Computed values

Within r2SCAN, the (100) face of LaNi2Si2 in No. 129 (film thickness 8.1 Å) is found to have a mean distance to the nearest neighbour of 2.437 Å, a distance between the film's outermost nuclei of 6.173 Å and a shortest distance between two atoms of 2.249 Å.
Experiment gives Li2SiO3 (Cmc21) a volume of 9.83 Å³/atom (298 K, diffraction). Within SevenNet-0 (machine-learned potential), Li2SiO3 in Cmc21 is found to have a volume of 10 Å³ per atom.
Experiment gives bulk AuPb3 (I-42m) a band gap of 0 eV (a metal, no gap). Within HSE12s, the (101) face of AuPb3 in No. 121 (film thickness 8.0 Å) is found to have a calculated band gap of 0.0 eV.
Fe substituting for Ti in TiS in P63/mmc (1 in 18) was studied in PBEsol, where its substitution energy equals 2.6 eV.
Within HSE06, a (100) film of Ca3Mg2Zn2 (about 11 Å thick (on the ordered crystal's own axes), with In for the outermost Mg) is found to have a calculated band gap of 0.0 eV.
Within MACE-MPA-0 (machine-learned potential), a Fe-on-Ni substitution (Fe_{Ni}) in NiAgCu2Al6 in No. 156 (substituted fraction x = 1/4) is found to have a substitution energy of 0.5 eV.
The (100) surface of HoPd2Si2 in I4/mmm (4.1 Å film) was studied in PBEsol+DMFT, where its largest lasting moment of a d shell in the paramagnet equals 0.000 μB, its largest instantaneous moment of a d shell equals 0.731 μB and its mass enhancement of the quasiparticles equals 1.008.
Within PET-MAD-S 1.6 (machine-learned potential), the (10-10) surface of Al3AsSb2 in P63mc (3.7 Å film) is found to have a surface energy of 0.5 J/m².